Calculated properties

Task: estimate the r2SCAN result for ordered CdSe0.25Te0.75 in No. 25.
Answer: average volume per atom 33.5 Å³ per atom

Q: What does rev-vdW-DF2 give for In2Al2PAs3 in P-4m2?
A: The average volume per atom is 25.7 Å³ per atom.

Task: estimate the HSE06+D3(BJ) result for Br6F3Lu2Y in No. 12.
Answer: average volume per atom 27.0 Å³ per atom

Q: What does r²SCAN+rVV10 give for Li2MgPbSe4 in No. 82?
A: The average volume per atom is 26.1 Å³ per atom.

Q: What does PET-OMat-S (machine-learned potential) give for BaMnGe in P4/nmm (-3% biaxial strain in the (100) plane)?
A: The average volume per atom is 27.9 Å³ per atom.
In experiments on unstrained BaMnGe (P4/nmm), the volume is 26.93 Å³/atom (diffraction).

Task: estimate the PET-MAD-S 1.6 (machine-learned potential) result for MoNb2Si2 in No. 127.
Answer: average volume per atom 15.3 Å³ per atom

Q: What does PBEsol give for Li5PS in No. 123?
A: The average volume per atom is 13.9 Å³ per atom.

Task: estimate the r2SCAN result for InNaS2 in No. 164.
Answer: average volume per atom 21.1 Å³ per atom
As measured, InNaS2 (R-3m) has a volume of 20.76 Å³/atom (diffraction).

Q: What does PET-OMAD-S (machine-learned potential) give for AuCuGe2La2 in No. 156?
A: The average volume per atom is 22.1 Å³ per atom.

Q: What does PBEsol give for KRbSnZn in No. 11 (biaxially strained by +2.4% in the (001) plane)?
A: The average volume per atom is 36.8 Å³ per atom.

Q: What does LDA give for N2OTi2 in No. 36?
A: The average volume per atom is 15.9 Å³ per atom.

Task: estimate the r²SCAN+SOC result for Br2ClF4INa4 in No. 38.
Answer: average volume per atom 20.4 Å³ per atom